Calculated properties

In2BaP2 [P63/mmc, #194] | r2SCAN meta-GGA | magnetic moment: 0.00 μB/atom
HfCuTlSe3 [Cmcm, #63] | HSE06 under pressure (with r²SCAN's cells and pressures) | HSE06 gap's slope with the logarithm of the volume: 0.23 eV | least direct HSE06 gap's slope with the logarithm of the volume: 0.27 eV | size of the slope of the HSE06 band gap with the logarithm of the volume: 0.23 eV
OsCeB2 [Pnma, #62] | r2SCAN meta-GGA | magnetic moment: 0.00 μB/atom
SnHf2TeSe4 [P3m1, #156] | r²SCAN+rVV10 | volume: 27.9 Å³/atom
EuCuF4 [I4/mcm] | r2SCAN meta-GGA | volume: 13.8 Å³/atom
Th2PaO6 [P-3m1] | HSE06 hybrid DFT | formation energy: -3.93 eV/atom
Pd2Ir2Co [R-3m, #166] | r2SCAN meta-GGA | magnetic moment: 0.00 μB/atom
ZnBaGeF6 [P21/m, #11] | r²SCAN+rVV10 | density: 4.91 g/cm³ | cohesive energy: 4.50 eV/atom
Ti4NbOs2Cu [P4/mmm] | r2SCAN meta-GGA | shear modulus: 50.5 GPa | Young's modulus: 139 GPa
Li8Fe3Pd9 [R-3m] | r2SCAN meta-GGA | formation energy: -0.31 eV/atom
Lu2NaHF6 [P1, #1] | HSE06 hybrid DFT | volume: 12.1 Å³/atom
cubic niobium carbide, no spin | r2SCAN meta-GGA | volume: 11.2 Å³/atom [experiment: NbC (Fm-3m): volume = 11.16 Å³/atom (diffraction)]
BiTiCa [P4/nmm, #129] | r2SCAN meta-GGA | magnetic moment: 0.00 μB/atom
GaAl3N4 [P63mc] | r2SCAN meta-GGA | magnetic moment: 0.00 μB/atom
barium titanium sulfide [P63mc, #186] | HSEsol | magnetic moment: 0.00 μB/atom
Mo2Gd5O12 [C2/m, #12] | r2SCAN meta-GGA | volume: 13.7 Å³/atom
RhLi3Si [R-3m, #166] | r²SCAN+rVV10 | magnetic moment: 0.00 μB/atom
rock-salt LiBr [Fm-3m], no spin | r2SCAN meta-GGA | shear modulus: 19 GPa | Young's modulus: 45 GPa [experiment: LiBr (NaCl structure, Fm-3m): shear modulus = 15.02 GPa (polycrystal, 298 K, Voigt-Reuss-Hill average of single-crystal constants, from single-crystal elastic constants), Young's modulus = 37.67 GPa (polycrystal, 298 K, Voigt-Reuss-Hill average of single-crystal constants, from single-crystal elastic constants)]
AgTlO2 [R-3m, #166] | r2SCAN meta-GGA | volume: 16.3 Å³/atom
Cs2FeAlO4 [Pmn21] | DFT (PBE) | density: 4.64 g/cm³ | energy above competing phases: 59 meV/atom | cohesive energy: 4.71 eV/atom
ZnMg5As4 [P3m1, #156] | r²SCAN+rVV10 | volume: 20.4 Å³/atom
9R lithium [R-3m, #166] | r2SCAN meta-GGA | calculated band gap: 0.00 eV [experiment: band gap = 0 eV (a metal, no gap)]
iron tetrafluoride [P21/c, #14] | r²SCAN+U | lead of parallel spins over the best other order: -14.9 meV per magnetic atom
NiLa4LiO8 [Cmmm, #65] | r²SCAN+U | largest atomic moment: 0.89 μB | magnetisation: 0.00 T | lead of parallel spins over the best other order: -1 meV per magnetic atom